When Li$_2$ThP$_2$ (P-3m1) is calculated with HSE06+D3, the atomic volume is 19.4 Å³ per atom. When PaRe$_2$ (I4$_1$/amd) is calculated with PBEsol, the PBEsol temperature derivative of pressure at constant volume and 300 K is 3.27 MPa/K. We ran r2SCAN+rVV10 on ZrNbAs (I4/mmm) and found that its atomic volume is 18.3 Å³ per atom. When NbGa$_2$Al (I-4m2) is calculated with PBEsol, the lowest principal resistivity ρ$_{min}$ at 300 K (phonon scattering only) is 19.91 μΩ-cm, the ρ$_{max}$/ρ$_{min}$ over crystal directions is 1.14, the Ziman resistivity ρ$_e$-ph at T = 77 K is 2.23 μΩ-cm, the temperature coefficient of the phonon-limited resistivity at 300 K is 0.39 % per K, the Drude scattering time τ at 300 K is 54.3 fs and the DFT-PBEsol intraband plasma frequency is 2.08 eV. We ran r2SCAN+rVV10 on TaTlP$_2$ (I4/mcm) and found that its atomic volume is 25.1 Å³ per atom. When ScTi$_3$N$_4$ (I4/mmm) is calculated with r2SCAN, the ρ is 5.13 g/cc, the energy relative to the most stable decomposition products is 25 meV/atom, the cohesive energy is 6.63 eV/atom and the DOS at E$_F$ is 0.34 per eV per atom. When ScTiN2 (P4/nmm) is calculated with r2SCAN, from the optical spectrum, the intraband plasma energy ħω_p is 4.44 eV. We ran r2SCAN+rVV10 on MgCd2As2 (P-3m1) and found that its average electron effective mass is 0.18 m₀. We ran r2SCAN on SnPO$_3$ (P2$_1$/c) and found that its magnetic moment is 0.00 μ_B/atom. When LiSc2SbO6 (R3) is calculated with r2SCAN, the magnetic moment is 0.00 μ_B/atom. We ran r2SCAN+rVV10 on Bi8GaB23S48 (P1) and found that its atomic volume is 21.9 Å³ per atom. When CsSb2F7 (C2) is calculated with DD-r2SCANH with spin-orbit coupling, the E$_g$^dir − E$_g$ (DD-r2SCANH) is 0.02 eV. We ran r2SCAN on NbO2(ClO2) (Cc) and found that its electronic contribution to the dielectric constant is 4.68. We ran rev-vdW-DF2 on magnesium indium telluride (MgIn$_2$Te$_4$) (I-4) and found that its atomic volume is 35.5 Å³ per atom. When ThPaPt$_2$ (P2$_1$/m) is calculated with r2SCAN, the formation energy per atom is -1.06 eV/atom. We ran r2SCAN+rVV10 on K$_2$MgBr$_2$Cl$_2$ (I4/mmm) and found that its atomic volume is 28.2 Å³ per atom. When HfZrF8 (P-4) is calculated with HSE06, the calculated lowest direct bandgap is 7.53 eV. When clinocervantite (antimony tetroxide) is calculated with r2SCAN, the calculated lowest direct bandgap is 2.89 eV. In experiments on SbO2 (Pna21), the band gap is 3.26 eV (powder, UV-vis absorption at room temperature). When LuSi2 (P6/mmm) is calculated with r2SCAN, from the optical spectrum, the intraband plasma energy ħω_p is 7.37 eV. When NaCu$_2$O$_3$ (Cmmm) is calculated with r2SCAN, the hyperbolic bandwidth is 0.88 eV, the CIE 1976 a,b chroma is 2, the L* value is 56, the a* is 2, the color coordinate b* is 1 and the smallest principal value of ħω_p is 0.45 eV. We ran r2SCAN on LiMoO$_3$ (P2$_1$/c) and found that its magnetic moment is 0.00 μ_B/atom. We ran r2SCAN on ordered Cd$_{0.5}$Zn$_{0.5}$GeO$_3$ (Pbca) and found that its conduction-band density of states effective mass is 0.29 m₀, its electron effective mass in the lightest direction is 0.29 m₀, its effective electron mass m$_n$* in the direction of largest mass is 0.31 m₀, its energy separation to the next conduction band at the CBM is 0.90 eV, its hole density-of-states effective mass is 5.50 m₀ and its hole effective mass in the lightest direction is 1.88 m₀. When FeCoP$_5$S (C2/m) is calculated with HSE06, the calculated lowest direct bandgap is 0.36 eV. We ran r2SCAN on Nb$_5$B$_8$F$_2$ (P-3m1) and found that its formation energy per atom is -1.10 eV/atom. When CsLi(N3)2 (P21/c) is calculated with r2SCAN+rVV10, the ρ is 2.63 g/cc, the energy relative to the most stable decomposition products is 31 meV/atom and the cohesive energy is 4.12 eV/atom. We ran optB86b-vdW on Cu$_5$AuI$_6$ (C222) and found that its formation energy per atom is -0.07 eV/atom. We ran r2SCAN+rVV10 on K$_2$LiAlP$_2$ (Ibam) and found that its ρ is 2.13 g/cc, its energy relative to the most stable decomposition products is -81 meV/atom and its cohesive energy is 3.18 eV/atom. When LuGaF$_6$ (Fm-3m) is calculated with r2SCAN, the atomic volume is 16.1 Å³ per atom. When BeO (F-43m) (carriers: holes) is calculated with PBEsol, with the gap widened to HSE06's, the high-frequency dielectric constant with the band gap corrected to the HSE06 value is 2.9 and the total (electronic + ionic) dielectric constant with the gap shifted to that of HSE06 is 6.9. We ran PBEsol, with HSE06's band energies on ordered Na$_{0.5}$Li$_{0.5}$O (P6$_3$/mmc) (carriers: electrons) and found that its HSE06 electron DOS effective mass is 0.64 m₀. We ran r2SCAN+rVV10 on AgBr$_5$Cl$_4$ (I-4) and found that its atomic volume is 28.5 Å³ per atom. We ran r2SCAN on La$_3$PH$_4$S (I4mm) and found that its magnetic moment is 0.00 μ_B/atom.